crystal  symmetry  case  theory  remark  result  expt.
Al3Sn  I4/mmm  -  DFT (PBEsol)  -  volumetric mass density 4.364 g/cm³; average distance from each atom to its closest neighbor 2.982 Å; unit-cell parameter a 4.217 Å; c-axis length 8.546 Å; mean distance d_avg of the 12 nearest atoms from the Sn site 2.995 Å  -
In3AlAs4  Pmm2, no. 25  -  SevenNet-l3i5 (machine-learned potential)  -  mean atomic volume 28.1 Å³ per atom  -
Y3AlO6  R3, no. 146  -  DFT (LDA)  -  electron band mass 0.55 m_e  -
SbAlPAs  P3m1, no. 156  -  DFT (PBEsol)  -  min. optical phonon freq. at Γ (imag. as negative) 35.88 cm-1  -
SiSn  R-3m, no. 166  -  HSE06@PBE  -  theoretical E_gap 0.88 eV  -
copper(II) telluride  Fm-3m, no. 225  -  MACE-MPA-0 (machine-learned potential)  doubtful: it includes the strain energy of another functional's geometry  total-energy difference E − E_Pmmn 84.98 meV per atom  -
Ga4HfO8  C2/m, no. 12  -  MACE-MPA-0 (machine-learned potential)  -  formation energy per atom -2.39 eV per atom  -
Pb2NbSnO6  P4/mmm, no. 123  -  optB86b-vdW  doubtful: it includes the strain energy of another functional's geometry  formation energy per atom -1.87 eV per atom  -
YInN2  P3m1, no. 156  -  DFT (PBE)  -  theoretical E_gap 0.58 eV  -
hP12-tungsten diboride  P63/mmc, no. 194  -  DFT (r2SCAN)  -  unit-cell parameter a 3.013 Å; c-axis length 13.98 Å; volumetric mass density 12.42 g/cm³; average distance from each atom to its closest neighbor 1.937 Å; distance from tungsten to the closest atom in its first coordination shell 2.217 Å; longest center-to-vertex distance in the W coordination polyhedron 2.364 Å  a = 2.981 Å (powder, 300 K, X-ray diffraction); WB2 (hexagonal): density = 12.75 g/cm³
trigonal strontium digermanide  -  -  PET-OMAD-S (machine-learned potential)  -  min. optical phonon freq. at Γ (imag. as negative) 120.7 cm-1  -
ZrTiBr3Cl3  P31m  -  PBE+D3(BJ)  -  magnetization M 0.04 Bohr magnetons per atom  -
HfSiO4  F-43m  -1.2% uniaxial strain along [111]  DFT (PBEsol)  -  mean atomic volume 22.9 Å³ per atom  unstrained HfSiO4 (I41/amd): volume = 10.73 Å³/atom (diffraction)
WNbS2Se2  P3m1, no. 156  -  rev-vdW-DF2  -  electronic density of states near the Fermi level (within about 0.2 eV) 0.491 states/eV per atom; arithmetic mean of the Voigt and Reuss shear moduli 32.60 GPa; Hill-averaged Young's modulus 81.21 GPa; elastic tensor component C11 184.6 GPa; elastic tensor component C12 50.80 GPa; elastic tensor component C13 10.51 GPa  -
W3Se5S  -  freestanding sheet, +0.5% equibiaxial in-plane strain  GFN1-xTB (tight binding)  -  energy relative to the unstrained structure 0.572 meV per atom; average in-plane stress (tensile positive) 0.600 N/m  -
CuPt-ordered InGaAs2  R3m, no. 160  ε_biax = +1% in the (0001) plane  MACE-MPA-0 (machine-learned potential)  without LO-TO splitting  ω_max(Γ) 235 cm-1  -
WMo3  P2/m, no. 10  ε_biax = +0.75% in the (001) plane  DFT (PBEsol)  -  longest center-to-vertex distance in the Mo coordination polyhedron 2.741 Å; out-of-plane strain normal to (001) -0.654 %  -
IrV3O8  C2/m, no. 12  -  BLYP  doubtful: it includes the strain energy of another functional's geometry  formation energy per atom -2.07 eV per atom  -
TiCrC2  R-3m, no. 166  +1.6% biaxial strain in (0001), no Poisson relaxation  DFT (PBEsol)  -  electronic density of states near the Fermi level (within about 0.2 eV) 0.543 states/eV per atom; average Fermi velocity 2.664 10⁵ m/s; energy relative to the unstrained structure 10.25 meV per atom; mean biaxial stress (tension positive) 11.09 GPa  -
LiEu2Si3  C2/m, no. 12  -  PBE+U  -  unit-cell parameter a 15.47 Å; lattice constant b 4.618 Å; c-axis length 7.832 Å; angle β between the conventional lattice vectors a and c 104.4 degrees  -
ZrWC2  P-6m2  +2.4% uniaxial strain along [1-100]  optB88-vdW  -  electronic density of states near the Fermi level (within about 0.2 eV) 0.623 states/eV per atom; average Fermi velocity 3.074 10⁵ m/s  -
galaxite (manganese aluminum oxide)  -  -2.4% biaxial strain in (001), no Poisson relaxation  rigid-ion Morse (force field)  -  energy relative to the unstrained structure 14.99 meV per atom; mean biaxial stress (tension positive) -10.85 GPa  -
ZrGa2-type TiAl2  -  -1% uniaxial deformation along [010]  DFT (PBE)  -  longest center-to-vertex distance in the Ti coordination polyhedron 2.996 Å; average Poisson strain 0.242 %  -
Mg2CdZn3O6  P3m1, no. 156  -  DFT (PBE)  -  theoretical Eg (direct) 0.472 eV  -